At the MACE-MPA-0 (machine-learned potential) level, tetragonal SrCaGe (P4/nmm) (remark: without LO-TO splitting) shows a maximum zone-center phonon frequency (no LO-TO splitting) of 206 cm-1.
According to DFT (r2SCAN), the (100) orthorhombic LaYO3 surface (slab thickness = 6.0 Å) has a surface energy per unit area of 1.13 J m⁻².
At the DFT (r2SCAN) level, cubic Li (Im-3m) shows a cell volume per atom of 21.2 A^3/atom. Experimentally, it has a volume of 21.05 Å³/atom (20 K, diffraction).
According to PBEsol+DMFT, Al on the Ni site (AlNi) (next to 9 Ni and 3 Pd) in hexagonal PdNi5 (P-62m) (1 out of 30) has a maximum long-time d-shell magnetic moment in the paramagnetic phase of 0.401 μB and a largest instantaneous d-shell moment m_inst of 1.045 μB.
At the SG4 level, the (110) orthorhombic Cu2HgGeS2Te2 surface (Fmm2) (slab thickness = 8.7 Å) (remark: doubtful: it includes the strain energy of another functional's geometry) shows a surface energy per unit area of 0.40 J m⁻².
At the hybrid DFT (HSE06) level, a slab model of the (10-10) surface of RuB (thickness ≈ 12 Å, P substituted for the outermost B) shows a vacuum work function of 5.20 eV.
According to DFT (r2SCAN), tetragonal CsMgBi (P4/nmm) (remark: without LO-TO splitting) has a maximum zone-center phonon frequency (no LO-TO splitting) of 240 cm-1.
According to hybrid DFT (HSE06), monoclinic Al7P3As4 (Cm) has a formation energy from the elements of -0.67 eV atom⁻¹.
According to DFT (r2SCAN), Br on the Te site (BrTe) in tetragonal Pd5Ag2Te (I4mm) (1 out of 4) has a density of electronic states g(E) within roughly 0.4 eV on either side of the Fermi level of 0.458 states/eV per atom.
At the DFT (r2SCAN) level, the (010) monoclinic Ca2Pt2GaSn3 surface (Cm) (slab thickness = 8.7 Å) shows a surface energy per unit area of 0.92 J m⁻².
At the DFT (PBEsol) level, the (110) cubic NiAlGe surface (F-43m) (slab thickness = 5.9 Å) shows a density of electronic states g(E) within roughly 0.2 eV on either side of the Fermi level of 0.423 states/eV per atom.
According to DFT (r2SCAN), Sn on the Bi site (SnBi) (9-fold site) in tetragonal Ba7Bi3O2 (I4/mmm) (1 out of 6) has an a-axis length of 5.358 Å, a cell length c of 29.96 Å, a ⟨d_NN⟩ (dopant site, 9-fold coordination) of 3.691 Å and a per-atom volume change ΔV/V_0 of 0.805 %.
At the DFT (PBEsol) level, the (10-11) surface of LiSnAs (R-3m) (10.8 Å film) shows a surface energy per unit area of 0.41 J m⁻².
According to PET-OMat-S (machine-learned potential), the (100) tetragonal CaRuIrSi2 surface (I-4m2) (slab thickness = 6.2 Å) has a surface energy per unit area of 1.88 J m⁻².
According to hybrid DFT (HSE06), the (110) surface of Hg2InSe (C2/m) (3.9 Å film) has a calculated minimum direct band gap of 1.229 eV.
At the DFT (PBEsol) level, a neutral La vacancy defect (VLa) in orthorhombic CaLaCuSSe2 (Cmcm) (36-atom cell, μ_i = μ_i(pure element)) shows a defect formation energy of 7.14 eV.
At the MACE-MPA-0 (machine-learned potential) level, Sn on the In site (SnIn) in tetragonal ordered In0.25Al0.75P (P-4m2) (1 out of 4) shows an energy of substitution of 0.52 eV.
According to DFT (PBEsol), Au on the B site (AuB) (6-fold site) in orthorhombic MgB4 (Pnma) (1 out of 32) has an energy of substitution of 3.75 eV.
According to DFT-LDA, a slab model of the (001) surface of HfSi (thickness ≈ 8 Å, Pt substituted for the outermost Hf) has a calculated bandgap of 0.00 eV.
According to hybrid DFT (HSE06), a neutral Y vacancy defect (VY) in cubic YScInAl (F-43m) (32-atom cell, μ_i = μ_i(pure element)) (remark: doubtful: it includes the strain energy of another functional's geometry) has a defect formation energy of 0.88 eV.
According to hybrid DFT (HSE06), a neutral Al vacancy defect (VAl) in rhombohedral SrAl2As2 (R-3m) (35-atom cell, μ_i = μ_i(pure element)) (remark: doubtful: it includes the strain energy of another functional's geometry) has a defect formation energy of 2.59 eV.
At the DFT (r2SCAN) level, the (110) orthorhombic Ti2Ni3Si4 surface (Cmce) (slab thickness = 9.4 Å) shows a mean nearest-neighbour distance of 2.329 Å, an extent of the slab's atomic coordinates along the surface normal of 8.803 Å and a shortest interatomic distance d_min of 2.199 Å.
According to hybrid DFT (HSE06), rhombohedral ordered Cd0.6Zn0.4S0.4Se0.6 (R3m) has a calculated minimum direct band gap of 1.594 eV.
At the SOGGA level, Bi on the Ge site (BiGe) in monoclinic Zr2TiGeO8 (P2) (1 out of 4) (remark: doubtful) shows a calculated largest energy gap near the Fermi level of 1.438 eV.
According to LDA+U, Zn substituting for Ta in NiTa2O6 (P42/mnm) (1 in 8) has a cell spin magnetic moment of 5.013 μB and a highest spin magnetic moment among all atomic sites of 1.595 μB.
According to DFT (r2SCAN), the (100) surface of SrPdAgAs2 (P4/nmm) (6.6 Å film) has a vacuum work function of 4.24 eV.
At the BLYP level, rhombohedral NaNiAsO4 (R-3) shows a highest spin magnetic moment among all atomic sites of 1.567 μB.
At the vdW-DF-C09 level, the (001) cubic Mo3Zn2N surface (P4132) (slab thickness = 10.1 Å) (remark: doubtful: it includes the strain energy of another functional's geometry) shows a surface energy per unit area of 3.13 J m⁻².
At the DFT (r2SCAN) level, a neutral Ti antisite on the Cu site (TiCu) in trigonal Ti2Rh3Cu (P-3m1) (36-atom cell, μ_i = μ_i(pure element)) shows a defect formation energy of -0.50 eV.
According to PET-OMat-S (machine-learned potential), tetragonal Hf2TiSi2 (P4/mbm) has a K_0 of 147 GPa.
According to mBEEF, a neutral S vacancy (site 1 of 5) in Sn2Pt2S7Te (Cm) (24-atom cell) has a calculated largest energy gap near the Fermi level of 0.486 eV and a calculated E_gap (HOMO-LUMO) of 0.486 eV.
At the N12-SX level, the (100) surface of SrCuSeF (P4/nmm) (8.0 Å film) shows a VBM depth below vacuum of 4.22 eV.